Calculated properties

formula & symmetry & case & functional & result & expt. \\
\hline
W$_2$MnPtNi$_2$ & P4mm & -0.8% (100) biaxial strain & GGA-PBEsol & cell length c 11.14 Å; D$_{calc}$ 15.62 g/cm3; avg. NN distance r$_{NN}$ 2.598 Å; min. Ni–1NN distance 2.582 Å; longest Ni bond length in the first coordination shell 2.666 Å; (100) out-of-plane strain 0.572 % & - \\
Co2Pt4AuCu & P4mm & +3% biaxial strain in the (110) plane, other dimensions held & GGA-PBEsol & magnetization M 0.6 Bohr magnetons per atom & - \\
CaCoNiGe$_2$ & I$\bar{4}$m2 & - & optPBE-vdW & cell volume per atom 17 Å3/atom & - \\
Ta$_4$SnC$_2$As & P$\bar{6}$m2 & - & HSE & density of electronic states g(E) within roughly 0.2 eV on either side of the Fermi level 0.311 states/eV per atom & - \\
RhCu3 & I4/mmm & +2.4% shear strain between [100] and [001] & r²SCAN & avg. NN distance r$_{NN}$ 2.538 Å; min. Cu–1NN distance 2.535 Å; longest Cu bond length in the first coordination shell 2.620 Å & - \\
Sr2NiWO6 & I4/m & +1% uniaxial strain along [001] & r²SCAN & cell volume per atom 12 Å3/atom & unstrained Sr2NiWO6 (I4/m): volume = 12.22 Å³/atom (diffraction) \\
Pt3Cu5 & Cmmm & - & r2SCAN+SOC & calculated bandgap 0.0 eV & - \\
Ba$_3$CaSn$_2$O$_8$ & P$\bar{3}$m1 & - & rigid-ion Morse (force field) & G$_{Hill}$ 13.82 GPa; Young's modulus (Voigt–Reuss–Hill average) 38.58 GPa; c$_{11}$ 88.65 GPa; c$_{12}$ 45.63 GPa; c$_{13}$ 32.41 GPa; c$_{33}$ 168.5 GPa & - \\
LaMn$_2$GeSi & I4mm & - & GGA-PBEsol & density of electronic states g(E) within roughly 0.2 eV on either side of the Fermi level 0.635 states/eV per atom; spin polarisation near the Fermi level -11.09 %; largest atomic spin magnetic moment 1.900 μ_B; magneto-crystalline anisotropy energy per atom (positive values indicate an easy axis) 0.368 meV/atom; volumetric magnetocrystalline anisotropy K$_{mc}$ (positive for easy axis, negative for easy plane) 3.482 MJ/m³; μ$_{orb}$ of the most magnetic element 0.027 μ_B & - \\
MnGeTe$_4$ & C2/m & - & optB86b-vdW & magnetization M 0.4 Bohr magnetons per atom & - \\
LaY2Co4In2 & C2/m & - & r²SCAN & cell volume per atom 21 Å3/atom & - \\
Cd₄Sn₄SeSTe₆ & P-1 & lattice parameters set to Sn₄Ge₄SeSTe₆ values & HSE & calculated bandgap 0.0 eV & - \\
LiBa$_2$CuO$_4$ & P4/mmm & - & MACE-MPA-0 (machine-learned potential) & lowest zone-center optical phonon frequency (negative if imaginary) 43.19 cm^-1 & - \\
TbOF & Cmme & - & PBEsol+U & cell volume per atom 12 Å3/atom & - \\
AuCu$_6$In & P$\bar{6}$m2 & - & r²SCAN & density of electronic states g(E) within roughly 0.2 eV on either side of the Fermi level 0.217 states/eV per atom & - \\
C$_2$N$_4$O$_4$S$_3$ & C2/c & - & r2SCAN+D3(BJ) & hole eff. mass (directional harmonic avg.) 3.264 mₑ & - \\